Calculated properties

Cd2Mg6S5Se3 [P3m1] was studied in PET-OMat-S (machine-learned potential), where its volume equals 25.2 Å^3/atom.
Within SevenNet-l3i5 (machine-learned potential), Co3NiTi2 [Amm2] (remark: doubtful: it relaxed to a cell whose proportions differ from the given one's by over 8%) is found to have a volume of 12.3 Å^3/atom.
Within DFT-r2SCAN, CuGaS2 [R-3m] (-3% biaxial strain in the (0001) plane) is found to have a volume of 15.0 Å^3/atom. When unstrained CuGaS2 (I-42d) is measured, the volume is 18.72 Å³/atom (diffraction).
orthorhombic K2MnC2O6 [Fdd2] was studied in PBE+U, where its volume equals 16.4 Å^3/atom.
Within PET-MAD-S 1.6 (machine-learned potential), V6AlSiC4 [P-6m2] is found to have a volume of 10.7 Å^3/atom.
rhombohedral Si2CGe [R3m] (uniaxially strained by -1.5% along [0001]) was studied in DFT (LDA), where its volume equals 14.5 Å^3/atom.
Within MACE-MPA-0+D3(BJ) (machine-learned potential), β-Si3N4 (uniaxially strained by +1.5% along [11-20]) is found to have a volume of 10.5 Å^3/atom. When unstrained Si3N4 (P63/m) is measured, the volume is 10.42 Å³/atom (diffraction).
monoclinic ordered CdSe0.25Te0.75 [Cm] was studied in PW91, where its volume equals 34.6 Å^3/atom.
Within PET-OMAD-S (machine-learned potential), cubic MgPtAgGa [F-43m] (at a pressure of 2 GPa) is found to have a volume of 15.6 Å^3/atom.
Zr3MoN4 [Cmmm] (-0.75% uniaxial strain along [010]) was studied in DFT-PBEsol, where its volume equals 11.2 Å^3/atom.
trigonal RuMo2Si6 [P-3m1] (at a pressure of 6 GPa) was studied in DFT-r2SCAN, where its volume equals 14.8 Å^3/atom.
Within PET-OMAD-S (machine-learned potential), Ti2Ru3RhAl2 [P4/mmm] (+2% biaxial strain in the (001) plane) is found to have a volume of 14.1 Å^3/atom.
tetragonal LaFe2Si2 [I4/mmm] was studied in DFT-PBE, where its volume equals 16.4 Å^3/atom.
orthorhombic GeTaCSn [Pmm2] was studied in MACE-MPA-0 (machine-learned potential) (remark: doubtful: it relaxed to a cell whose proportions differ from the given one's by over 8%), where its volume equals 19.8 Å^3/atom.
TiO2(B) [C2/m] was studied in MACE-MPA-0 (machine-learned potential), where its volume equals 12.3 Å^3/atom. Experiment gives TiO2 (P42/mnm) a volume of 10.41 Å³/atom (diffraction).
Within DFT-PBEsol, layered perovskite Sr2MoO4 [I4/mmm] (-1.2% uniaxial strain along [110]) is found to have a volume of 13.7 Å^3/atom.
Within RPBE, cubic LiRh2Sn [Fm-3m] is found to have a volume of 15.2 Å^3/atom.
Within MS2, zinc-blende InP is found to have a volume of 25.7 Å^3/atom. When InP (F-43m) is measured, the volume is 25.41 Å³/atom (diffraction).
orthorhombic AlB3N2As2 [Pmm2] was studied in r2SCAN+rVV10, where its volume equals 12.9 Å^3/atom.
CuPt-ordered In0.5Al0.5P (-2.4% equibiaxial strain in (0001)) was studied in DFT-PBEsol, where its volume equals 22.0 Å^3/atom.
Within DFT-PBE, tetragonal La2AgInSb4 [P-4m2] (at a pressure of 1.5 GPa) is found to have a volume of 27.3 Å^3/atom.
Si2N2O [Cmc21] (-3% biaxial strain in the (010) plane) was studied in PET-OMat-S (machine-learned potential), where its volume equals 11.6 Å^3/atom. In experiments on unstrained Si2N2O (Cmc21), the volume is 11.81 Å³/atom (diffraction).
Within DFT-PBE, cubic perovskite CaRuO3 (at a pressure of 2.5 GPa) is found to have a volume of 12.0 Å^3/atom. Measurements on CaRuO3 (Pnma) at ambient pressure find a volume of 11.29 Å³/atom (diffraction).
Within DFT-PBEsol, tetragonal Sr2FeVO6 [P4/mmm] (at a pressure of 4 GPa) is found to have a volume of 10.8 Å^3/atom.
orthorhombic ordered Ba0.5Ca0.5TiO3 [Amm2] was studied in AM05, where its volume equals 12.2 Å^3/atom.
Within rev-vdW-DF2, trigonal Mn2Sb2O5 [P-3m1] is found to have a volume of 13.7 Å^3/atom.
Within DFT-PBEsol, monoclinic TaTiRe2 [P2/m] (-1% equibiaxial strain in (001)) is found to have a volume of 15.3 Å^3/atom.
Al [Fm-3m] (at 6 GPa) was studied in r2SCAN+D4, where its volume equals 14.8 Å^3/atom. When Al (Fm-3m) at ambient pressure is measured, the volume is 16.60 Å³/atom (diffraction).
tetragonal LuAlN2 [P4/mmm] was studied in PET-OMat-S (machine-learned potential), where its volume equals 11.4 Å^3/atom.
Ga2NP [P3m1] (-3.6% biaxial strain in the (0001) plane) was studied in PET-OMAD-S (machine-learned potential), where its volume equals 14.7 Å^3/atom.
Within PET-OMat-S (machine-learned potential), monoclinic FeNiBAs [Pm] (at a pressure of 6 GPa) is found to have a volume of 10.9 Å^3/atom.
Within DFT-PBE, monoclinic ordered CeCl1.5Br1.5 [Pm] (uniaxially strained by -1.2% along [010]) is found to have a volume of 29.1 Å^3/atom.